First-principles data

At the DFT (LDA) level, BaFeTeO<sub>6</sub> in P312 shows a largest single-site spin moment (m<sub>max</sub>) of 1.677 Bohr magnetons.
According to DFT-HSE06, V<sub>2</sub>MoTe<sub>6</sub> in P-6m2 has a largest single-site spin moment (m<sub>max</sub>) of 1.459 Bohr magnetons.
At the DFT-HSE06 level, CsDyO<sub>2</sub> in R-3m (at the lattice parameters of RbDyO<sub>2</sub>) shows a largest single-site spin moment (m<sub>max</sub>) of 4.878 Bohr magnetons.
At the DFT-PBEsol level, MnPdP in Pmmn (AFM ↑↓↑↓) shows a largest single-site spin moment (m<sub>max</sub>) of 0.001 Bohr magnetons, an energy relative to the solution from a ferromagnetic initial guess of 238.5 meV per Mn atom and an average DOS within approximately ±0.4 eV of the Fermi level of 1.282 states/eV per atom.
At the DFT-PBEsol level, SrFeBi<sub>2</sub>O<sub>6</sub> in R3 (uniaxial strain ∥ [0001]: +1%) shows a largest single-site spin moment (m<sub>max</sub>) of 3.735 Bohr magnetons, a strain energy of 0.281 meV per atom and an axial stress under uniaxial loading (tensile positive) of 0.748 GPa.
Measurements on Ba2LuRuO6 (Fm-3m) find an ordered moment of 2.43 μB (for Ru, with the magnetic form factor of Zr⁺, at 5 K, by neutron diffraction, on a powder). According to DFT-HSE06, Ba<sub>2</sub>LuRuO<sub>6</sub> in P4/mmm has a largest single-site spin moment (m<sub>max</sub>) of 2.113 Bohr magnetons.
In the lab, unstrained RbFeCl3 (P63/mmc) shows an ordered moment of 2 μB (for Fe, 1.6 K, neutron powder diffraction). According to SCAN+rVV10, RbFeCl₃ (rubidium iron chloride) in Pm3̄m, cubic (under uniaxial strain of -0.75% in the [001] direction) has a largest single-site spin moment (m<sub>max</sub>) of 3.490 Bohr magnetons.
In experiments on NpS (Fm-3m), the ordered moment is 0.9 μB (for Np). At the PBEsol+SOC level, NpS in Fm-3m shows a largest single-site spin moment (m<sub>max</sub>) of 2.849 Bohr magnetons and a largest single-atom μ<sub>orb</sub> (magnitude) of 2.690 Bohr magnetons.